Computed values

* tetragonal NaLi$_{2}$CuMoSe$_{4}$ (#111): HSE06 (remark: not the ground state) total magnetic moment per atom 0.22 Bohr magnetons per atom
* hexagonal WTiP$_{2}$I$_{2}$ (#187): rev-vdW-DF2 ΔE$_{f}$ 0.07 eV per atom
* trigonal SnPtS$_{4}$ (#164): LDA+SOC conduction-band effective mass 0.39 mₑ
* monoclinic RuPdGe$_{2}$ (#4): MACE-MPA-0 (machine-learned potential) ΔE$_{f}$ -0.34 eV per atom
* Cd7SnS4Se4 (Cmmm): PBEsol electronic density of states near the Fermi level (within about 0.4 eV) 0.107 states/eV per atom
* cubic W (#225): GFN1-xTB (tight binding) volume per atom 16.8 A^3/atom [lab value: W (Im-3m): volume = 15.85 Å³/atom (diffraction)]
* monoclinic ordered Si$_{0.5}$Ge$_{2.5}$N$_{4}$ (#6), +0.75% shear strain between [010] and [001]: GLLB-SC calculated minimum direct band gap 4.185 eV
* Ca2TiTaO6 (P4/mmm): SevenNet-0 (machine-learned potential) ΔE$_{f}$ -3.00 eV per atom
* rocksalt ScN: PBE ΔE$_{f}$ -1.94 eV per atom [lab value: formation enthalpy = -68 kcal/mol (298 K)]
* hexagonal ZrWS$_{4}$ (#187), +2% biaxial strain in the (0001) plane, other dimensions held: PBEsol (remark: doubtful: the average over energy may be far from the value at the Fermi level itself, and can even change the other way) electronic density of states near the Fermi level (within about 0.2 eV) 0.198 states/eV per atom
* monoclinic Cs$_{2}$SiSe$_{3}$ (#12): GW (G0W0@PBE) calculated minimum direct band gap 3.941 eV
* orthorhombic BaSrCr$_{4}$O$_{8}$ (#71): PBE+U unit-cell edge length a 3.959 Å, unit-cell parameter b 8.462 Å, c lattice constant 12.00 Å
* orthorhombic W$_{3}$MoSe$_{6}$Te$_{2}$ (#25), +3.6% shear strain between [010] and [001]: PBE+D3(BJ) average nearest-neighbour interatomic distance 2.560 Å, shortest center-to-vertex distance in the W coordination polyhedron 2.517 Å, distance from tungsten to the furthest atom in its first coordination sphere 2.699 Å
* trigonal CoIrAgCu (#156): PBE ΔE$_{f}$ 0.18 eV per atom
* tetragonal WS$_{3}$ (#129): PBE ΔE$_{f}$ -0.11 eV per atom
* trigonal HfSnS$_{4}$ (#164): r2SCAN+D3(BJ) calculated minimum direct band gap 2.054 eV
* anatase-type ZrO$_{2}$ (#141): GW (G0W0@PBE) calculated minimum direct band gap 5.890 eV [lab value: ZrO2 (monoclinic, P21/c): smallest direct gap = 5.3 eV (electron energy loss spectroscopy)]
* Sc3In2Al3N8 (Cm), +0.75% biaxial strain in the (010) plane: SCAN direction-averaged hole mass m$_{h}$ (harmonic mean) 0.517 mₑ
* cubic In$_{2}$Cu (#225), +0.8% uniaxial strain along [001]: LDA (remark: without LO-TO splitting) highest optical phonon frequency at Γ 164 cm-1
* CaTiO3 (P4mm): PBE ε$_{s}$ 21.2 [lab value: CaTiO3 (Pnma): static permittivity = 160 (ceramic, microwave frequency)]
* alpha-CuGaO$_{2}$: LDA calculated minimum direct band gap 1.683 eV [lab value: CuGaO2 (Pna21): band gap = 1.47 eV (powder, diffuse reflectance absorption edge)]
* tetragonal CSi$_{5}$N$_{8}$ (#82), -1.5% uniaxial strain along [001], other dimensions held: LDA conduction-band effective mass 0.54 mₑ
* rhombohedral Ga$_{4}$C (#166): PBE ΔE$_{f}$ 0.28 eV per atom
* Hf2SnO6 (P-3m1): PBE calculated energy gap 2.72 eV
* orthorhombic Zr$_{2}$WVO$_{8}$ (#65): PBEsol volume per atom 11.8 A^3/atom
* monoclinic W$_{3}$GeSi$_{5}$ (#8), +3.6% biaxial strain in the (001) plane, other dimensions held: PBEsol average nearest-neighbour interatomic distance 2.645 Å, shortest center-to-vertex distance in the Si coordination polyhedron 2.630 Å, distance from silicon to the furthest atom in its first coordination sphere 2.766 Å
* CrVO3 (R3c): PBEsol electronic density of states near the Fermi level (within about 0.2 eV) 0.446 states/eV per atom, spin polarisation in the vicinity of the Fermi level -99.99 %, largest local spin magnetic moment μ$_{spin}$ 1.941 μB
* trigonal ordered Sn$_{0.5}$Ge$_{0.5}$O$_{2}$ (#164): rVV10 volume per atom 12.6 A^3/atom
* BaCo2CN (Fmmm): PBEsol unit-cell edge length a 8.544 Å, unit-cell parameter b 8.595 Å, c lattice constant 9.031 Å, density 5.633 g/cm^3, average nearest-neighbour interatomic distance 2.045 Å, shortest center-to-vertex distance in the Ba coordination polyhedron 3.197 Å
* B2 AlRu: PBEsol volume per atom 13.2 A^3/atom [lab value: volume = 13.39 Å³/atom (diffraction)]
* rhombohedral BiP (#160): HSE06 calculated energy gap 0.24 eV
* TaWTe4, sheet: PBE work function φ 4.88 eV